## LiAg3Cl4 (P-43m), -3% biaxial strain in the (001) plane, other dimensions held
DFT-PBE results
⟨dNN⟩: 2.426 Å
shortest Cl nearest-neighbour distance: 2.338 Å
distance from chlorine to the furthest atom in its first coordination sphere: 2.574 Å

## In2CuO4 (I4/mmm)
PET-OMat-S (machine-learned potential) results
average volume per atom: 12 Å³/atom
experiment: volume 13.51 Å³/atom (diffraction)

## monoclinic CdSbS2Br (C2/m)
DFT-PBEsol results
minimum optical phonon frequency ω_min at the Γ point (imaginary modes negative): 35.27 cm^-1
mean high-frequency relative permittivity: 9.132
n_avg (long-wavelength limit, mean over directions): 3.022

## orthorhombic ordered Si0.5Ge0.25Sn0.25 (Pmm2), +1% biaxial strain in the (001) plane
DFT (LDA) results
minimum optical phonon frequency ω_min at the Γ point (imaginary modes negative): 77.24 cm^-1

## hexagonal Eu2AgCuP2 (P-6m2)
DFT-PBE results
maximum local spin moment: 6.995 μB

## Ir2PtNi (P3m1)
DFT (LDA) results
calculated energy band gap: 0.0 eV

## tetragonal PdAgCu2 (P4/mmm)
PET-OMAD-S (machine-learned potential) results
formation energy per atom: 0.0 eV atom⁻¹

## Sn2GePb (Pmm2), +1.2% shear strain between [010] and [001]
DFT-PBEsol results
mean density of states in a window of roughly ±0.2 eV centred on EF: 0.147 states/eV per atom
elastic strain energy: 0.399 meV atom⁻¹
shear stress τ: 0.315 GPa

## orthorhombic CdZn2S3 (Imm2), -0.5% biaxial strain in the (100) plane
DFT-PBEsol results
calculated direct gap Eg,dir: 1.505 eV

## trigonal CsTlTiH6 (P3m1)
DFT-PBEsol results
calculated energy band gap: 1.5 eV

## trigonal Al4ZrC4 (P-3m1), +1% uniaxial strain along [1-100]
DFT-r2SCAN results
average volume per atom: 12 Å³/atom

## tetragonal ordered Cd0.2Zn0.8Se (I-4m2), +1.2% biaxial strain in the (001) plane
DFT-PBE results
harmonic mean of the directional hole effective masses: 0.201 mₑ
elastic strain energy: 1.227 meV atom⁻¹
⟨σ∥⟩ (tension positive): 0.757 GPa

## trigonal Ga2NP (P3m1)
r2SCAN+SOC results
calculated energy band gap: 0.0 eV

## orthorhombic manganese orthostannate (Mn2SnO4) (Imma)
PBE+U results
formation energy per atom: -2.1 eV atom⁻¹

## HfNbSe4, sheet
DFT-PBEsol results
mean density of states in a window of roughly ±0.2 eV centred on EF: 0.417 states/eV per atom

## rhombohedral ordered Zn0.5Hg0.5Te (R3m), -1% biaxial strain in the (0001) plane
DFT (LDA) results
elastic strain energy: 1.703 meV atom⁻¹
⟨σ∥⟩ (tension positive): -0.903 GPa